Q: What does r²SCAN+D3(BJ) give for a Sn-on-Zn substitution (Sn<sub>Zn</sub>) in tetragonal ordered Mg<sub>0.5</sub>Zn<sub>0.5</sub>O [P-4m2] (1 in 8)?
A: The substitution energy is 2.21 eV.

Q: What does GFN1-xTB (tight binding) give for monoclinic B<sub>2</sub>PN [Cm]?
A: The harmonic mean of the directional hole effective masses is 0.713 m0, the Hill shear modulus is 179.4 GPa, the Young's modulus (Voigt–Reuss–Hill average) is 427.6 GPa, the largest normal-mode wavenumber at the simulation cell's Brillouin-zone center is 942.6 cm^-1, the BN–BP mixing energy (P63mc endmembers as reference) is 473.1 meV atom⁻¹ and the Poisson's ratio (Voigt–Reuss–Hill average) is 0.192.

Task: estimate the PBE result for monoclinic MgPd<sub>3</sub>N<sub>3</sub>F<sub>3</sub> [Pm].
Answer: density of states within about 0.4 eV of the Fermi energy 0.398 states/eV per atom

When ZnO (wurtzite, P63mc) is measured, the band gap is 3.2 eV.
Q: What does HSE06+D4 give for rocksalt ZnO [Fm-3m]?
A: The calculated energy gap is 2.47 eV.

Experiment gives In2O3 (Ia-3) an ionisation energy of 8.15 eV.
Task: estimate the HSE06@PBE result for the corundum-type In<sub>2</sub>O<sub>3</sub>(0001) surface [R-3c] (7.3 Å film).
Answer: ionization potential 7.90 eV

Task: estimate the r2SCAN result for the (11-20) surface of Ga5P2As3 [R3m] (5.9 Å film).
Answer: surface energy 0.82 J m-2

Q: What does PBEsol give for tetragonal AuInSn<sub>2</sub> [P4/mmm]?
A: The density of states within about 0.2 eV of the Fermi energy is 0.385 states/eV per atom, the Hill shear modulus is 10.52 GPa, the Young's modulus (Voigt–Reuss–Hill average) is 29.84 GPa, the elastic constant C<sub>11</sub> is 70.94 GPa, the elastic constant C<sub>12</sub> is 56.75 GPa and the elastic constant C<sub>13</sub> is 54.28 GPa.

Q: What does r2SCAN give for the chalcopyrite AgInSe<sub>2</sub>(110) surface (6.6 Å film)?
A: The surface energy is 0.35 J m-2.

Q: What does rev-vdW-DF2 give for rhombohedral GeSb<sub>2</sub>Se<sub>2</sub>Te<sub>2</sub> [R3m] (remark: without LO-TO splitting)?
A: The highest-frequency Γ mode without LO–TO splitting is 181 cm^-1.

Q: What does rev-vdW-DF2 give for a Ga-on-Fe substitution (Ga<sub>Fe</sub>) in orthorhombic FeTe [Cmme] (under -2.4% of biaxial strain in the (001) plane, 1 in 16)?
A: The cell parameter a is 5.061 angstrom, the lattice parameter b is 5.235 angstrom, the unit-cell edge length c is 6.476 angstrom, the doped-site bond distance d<sub>avg</sub>, averaged over the 8 nearest neighbours is 2.598 angstrom and the change in average atomic volume is 1.012 %.

Task: estimate the PBEsol result for the orthorhombic FeCoB<sub>2</sub>(100) surface [Pmn2<sub>1</sub>] (4.5 Å film).
Answer: work function φ 5.21 eV

Q: What does r2SCAN give for a C-on-N substitution (C<sub>N</sub>) in tetragonal RbWN<sub>2</sub>F [P4/mmm] (25% C)?
A: The cell parameter a is 3.998 angstrom, the unit-cell edge length c is 4.408 angstrom, the doped-site bond distance d<sub>avg</sub>, averaged over the 2 nearest neighbours is 2.085 angstrom and the change in average atomic volume is 2.579 %.

Q: What does PBEsol give for tetragonal Ba<sub>2</sub>ZrPbO<sub>6</sub> [P4/mmm] (remark: doubtful)?
A: The harmonic mean of the directional hole effective masses is 0.689 m0.

Task: estimate the PBEsol result for a (100) film of CoGe (about 11 Å thick, with Pd for the outermost Co).
Answer: density of states within about 0.2 eV of the Fermi energy 0.575 states/eV per atom

Q: What does PBEsol give for the trigonal Sn<sub>2</sub>Pb<sub>3</sub>Si<sub>3</sub>(11-20) surface [P3m1] (4.4 Å film) (remark: doubtful: it includes the strain energy of another functional's geometry)?
A: The surface energy is 0.38 J m-2.

Task: estimate the PBE result for a Sb-on-Si substitution (Sb<sub>Si</sub>) (site 8 of 9) in trigonal ordered Ge<sub>0.25</sub>Si<sub>0.75</sub> [P3m1] (1 in 27) (remark: doubtful: it includes the strain energy of another functional's geometry).
Answer: substitution energy 1.01 eV

Q: What does LDA give for a sheet of H2P2ZrO6 [P-3m1] (1 layer)?
A: The ionization potential is 6.66 eV.

Task: estimate the PET-OMAD-S+D3(BJ) (machine-learned potential) result for the orthorhombic ordered In<sub>0.5</sub>Ga<sub>0.5</sub>P(100) surface [Pmn2<sub>1</sub>] (4.0 Å film).
Answer: surface energy 0.85 J m-2

Q: What does PBE give for the alpha-quartz SiO<sub>2</sub>(10-10) surface [P3<sub>1</sub>21] (7.2 Å film)?
A: The mean nearest-neighbour (NN) spacing is 1.569 angstrom, the height difference between the highest and lowest nuclei in the film is 6.349 angstrom and the closest atom–atom distance is 1.539 angstrom.

Q: What does PBEsol give for neutral antisite Tl on the Te sublattice (Tl<sub>Te</sub>) in tetragonal Cu<sub>2</sub>TlTe<sub>2</sub> [I4/mmm] (25-atom cell)?
A: The average outward breathing displacement of the defect's nearest neighbours is 0.029 angstrom and the maximum atomic displacement in the host lattice is 0.192 angstrom.

Task: estimate the SevenNet-l3i5 (machine-learned potential) result for ScGaAlInO6 [R3].
Answer: Hill shear modulus 77.54 GPa, Young's modulus (Voigt–Reuss–Hill average) 201.6 GPa, elastic constant C<sub>11</sub> 321.4 GPa, elastic constant C<sub>12</sub> 155.4 GPa, elastic constant C<sub>13</sub> 93.56 GPa and elastic constant C<sub>33</sub> 228.3 GPa

Q: What does r²SCAN+D3(BJ)-ATM give for InGa3TeSeS2 [P3m1] (remark: doubtful: the cell and its end members may not have kept one structure)?
A: The In<sub>4</sub>TeSeS<sub>2</sub>–Ga<sub>4</sub>TeSeS<sub>2</sub> mixing energy (P3m1 endmembers as reference) is 3.830 meV atom⁻¹.

Task: estimate the PBEsol result for a Hf-on-Nb substitution (Hf<sub>Nb</sub>) in AlB2-type NbB<sub>2</sub> [P6/mmm] (under +1.2% of biaxial strain in the (0001) plane, 1 in 8).
Answer: cell parameter a 3.133 angstrom, unit-cell edge length c 3.279 angstrom, doped-site bond distance d<sub>avg</sub>, averaged over the 12 nearest neighbours 2.449 angstrom and change in average atomic volume 0.657 %

Q: What does HSE06@PBE give for a sheet of BiSb3Te6?
A: The electron affinity χ is 4.04 eV.

Q: What does optB88-vdW give for a sheet of Hf3VSe8 [C2/m] (1 layer) (remark: doubtful)?
A: The calculated energy gap is 0.00 eV.

Q: What does LDA give for a two-dimensional (2D) nanosheet of triclinic SnSeS [P1] (1 layer)?
A: The calculated direct band gap is 1.334 eV.

Q: What does revPBE+D3(BJ) give for the orthorhombic Mg<sub>2</sub>HgZnO<sub>4</sub>(010) surface [Amm2] (15.9 Å film) (remark: doubtful: it includes the strain energy of another functional's geometry)?
A: The surface energy is 1.04 J m-2.

When YCrO3 (Pnma) is measured, the ordered moment is 2.45 μB (for Cr, at 12 K, by neutron diffraction, on a powder).
Q: What does r2SCAN give for orthorhombic YCrO<sub>3</sub> (remark: not the ground state)?
A: The largest atomic spin magnetic moment is 2.834 μB.

Q: What does r²SCAN+D3(BJ) give for a B-on-Si substitution (B<sub>Si</sub>) in monoclinic SiS<sub>2</sub> [P2<sub>1</sub>/c] (1 in 12)?
A: The substitution energy is 2.42 eV.

Q: What does PBEsol give for a neutral S-on-Co antisite in costibite CoSbS [Pmn21] (24-atom cell)?
A: The average outward breathing displacement of the defect's nearest neighbours is 0.213 angstrom and the maximum atomic displacement in the host lattice is 0.246 angstrom.

Task: estimate the PBEsol result for the (001) surface of Ge2Si [C2/c] (12.9 Å film, hydrogen-capped).
Answer: ionization potential 4.49 eV

Task: estimate the PBEsol result for the trigonal AgCuAl<sub>3</sub>(11-20) surface [P3m1] (4.2 Å film) (remark: doubtful).
Answer: density of states within about 0.2 eV of the Fermi energy 0.356 states/eV per atom